DFT results

InAlSb2 (P3m1) by PET-OMAD-S (machine-learned potential) (remark: without LO-TO splitting) -> ω_max(Γ) 296 1/cm
Pb2ZrSnO6 (Cm) by SevenNet-0+D3(BJ) (machine-learned potential) (remark: without LO-TO splitting) -> ω_max(Γ) 758 1/cm
Fe4Ni (Fmmm) by EAM (force field) (remark: without LO-TO splitting) -> ω_max(Γ) 400 1/cm
marcasite-type RuSb2 (Pnnm), biaxially strained by +0.75% in the (100) plane by PET-OMat-S (machine-learned potential) (remark: without LO-TO splitting) -> ω_max(Γ) 229 1/cm
CsCaBr3 (P63/mmc) by GGA-PBEsol (remark: without LO-TO splitting) -> ω_max(Γ) 281 1/cm
In2GaAl2As5 (R3m) by PET-MAD-S 1.6 (machine-learned potential) (remark: without LO-TO splitting) -> ω_max(Γ) 375 1/cm
CoRuNi2Ge4 (Pm) by MACE-MPA-0 (machine-learned potential) (remark: without LO-TO splitting) -> ω_max(Γ) 258 1/cm
SiGe (P1), at 10 GPa by SevenNet-0 (machine-learned potential) (remark: doubtful; without LO-TO splitting) -> ω_max(Γ) 426 1/cm [lab value: Si0.5Ge0.5 (diamond-type random alloy, Fd-3m): highest zone-centre phonon 490 cm⁻¹ (film, 300 K, Raman scattering)]